Calculated properties

- calcium zirconium oxide (CaZrO3) (R-3): rigid-ion Morse (force field) lowest ω_opt(Γ) (< 0 if imaginary) 212.7 cm⁻¹
- MoNbS3Se (P3m1), +0.5% uniaxial strain along [1-100]: GFN1-xTB (tight binding) D(E) averaged from about 0.2 eV below to about 0.2 eV above EF 0.788 states/eV per atom, elastic strain energy 0.190 meV/atom, uniaxial stress σ (positive in tension) 0.574 GPa
- MgCdS2 (R3m), -1.5% biaxial strain in the (10-10) plane: PBEsol lattice parameter c 19.53 Å, mass per unit volume 3.576 g/cc, avg. NN distance rNN 2.452 Å, minimum first-shell coordination distance d_min of Cd 2.504 Å, maximum distance from Cd to its first-shell neighbors 2.512 Å, out-of-plane strain ε⊥ for the (10-10) orientation 1.654 %
- CoGe2Pd3Si2 (Pm), at 6 GPa: r2SCAN a-axis lattice constant 5.569 Å, unit cell dimension b 3.337 Å, lattice parameter c 6.064 Å, mass per unit volume 8.541 g/cc, avg. NN distance rNN 2.376 Å, minimum first-shell coordination distance d_min of Si 2.296 Å
- AlBGa2N4 (P3m1), at 4 GPa: PBEsol ΔV/V -1.781 %
- Rb2CoAs2O7 (P-421m): PBE+U mean atomic volume 18 A^3/atom
- ScPb2SbO6 (P4/mmm), at 6 GPa: PBE ΔV/V -3.819 %
- tungsten phosphide (WP) (P-6m2): PET-OMAD-S (machine-learned potential) mean atomic volume 14 A^3/atom; vs measured: WP (Pnma): volume 14.39 Å³/atom (diffraction)
- C4Ge3Si (P-43m), +2% uniaxial strain along [001], other dimensions held: AM05 computed Eg 1.6 eV
- rutile O2W: r2SCAN D(E) averaged from about 0.2 eV below to about 0.2 eV above EF 0.287 states/eV per atom
- BiSb3Se3Te3 (R3m): rev-vdW-DF2 formation enthalpy -0.2 eV per atom
- titanium molybdenum nitride (Ti2MoN3) (I4/mmm): PBEsol computed Eg 0.0 eV
- Pb2SnTiO6 (Pmm2): r2SCAN0 computed smallest direct gap 4.128 eV
- GaAlP2 (R3m), on the lattice of GaAlAs2: PBE (remark: without LO-TO splitting) maximum zone-center phonon frequency (no LO-TO splitting) 362 cm⁻¹
- bismuth arsenide (BiAs6) (C2/m): LDA D(E) averaged from about 0.2 eV below to about 0.2 eV above EF 0.455 states/eV per atom
- AgInBr2 (P-3m1), +4.5% biaxial strain in the (0001) plane: optB88-vdW mean atomic volume 30 A^3/atom
- PbSnSSe (R3m): PBEsol mean atomic volume 26 A^3/atom
- platinum lead tin silicide (Pt10PbSnSi2) (Pmmm), +3.6% shear strain between [100] and [010]: PBEsol D(E) averaged from about 0.4 eV below to about 0.4 eV above EF 0.223 states/eV per atom, elastic strain energy 3.929 meV/atom, τ_shear 2.202 GPa
- beryllium carbide (Be2C) (Fm-3m), +2.4% biaxial strain in the (110) plane, other dimensions held: PBEsol (remark: without LO-TO splitting) maximum zone-center phonon frequency (no LO-TO splitting) 689 cm⁻¹
- Co-Rh compound CoRh (C2/m): MACE-MPA-0 (machine-learned potential) mean atomic volume 13 A^3/atom
- MnFeSn (P63/mmc): LDA D(E) averaged from about 0.2 eV below to about 0.2 eV above EF 1.176 states/eV per atom, spin polarization P close to the Fermi level -23.71 %, maximum atom-resolved spin moment 2.457 μB
- AlB2GaN4 (Cm), +1.5% uniaxial strain along [001]: PBEsol maximum distance from B to its first-shell neighbors 1.714 Å, average lateral strain -0.330 %
- As2In3Sb (P3m1), +1.2% shear strain between [1-100] and [0001]: PBEsol elastic strain energy 0.262 meV/atom, τ_shear 0.233 GPa
- W-Ta compound W5Ta (Cmmm): EAM (force field) mean atomic volume 16 A^3/atom